| crystal | symmetry | case | method | volume [Å³ per atom] | expt. |
|---|---|---|---|---|---|
| W2Co2NiRh | C2 | -1.6% biaxial strain in the (001) plane | r²SCAN | 12.4 | - |
| tetragonal Zr8Rh2FeNi | P4212, no. 90 | - | MACE-MPA-0 (machine-learned potential) | 19.5 | - |
| tetragonal Au2NiSn | P4/mmm, no. 123 | - | GGA-PBEsol | 16.4 | - |
| orthorhombic NiCu2 | Cmcm, no. 63 | - | r²SCAN | 11.1 | - |
| monoclinic Fe3Sn4 | C2/m, no. 12 | - | r²SCAN | 19.0 | - |
| monoclinic CsHP2MoO9 | P21/c, no. 14 | - | r²SCAN | 15.6 | volume = 15.16 Å³/atom (diffraction) |
| trigonal InAlN2 | P3m1, no. 156 | - | PET-OMat-S (machine-learned potential) | 13.3 | - |
| Ba6CdAu | I4/mmm | - | r²SCAN+rVV10 | 47.9 | - |